Formula & Space group & Case & Method & Néel temperature by the fit to orders in HSE06 [K] & experiment \\
\hline
CoAs2O6 & P-31m & transition: Néel & HSE06 fit to orders, Monte Carlo & 18 & Néel temperature 20 K \\
Cu$_3$Fe$_4$NdO$_{12}$ & Im$\bar{3}$ & transition: Néel & HSE06 fit to orders, Monte Carlo & 459 & - \\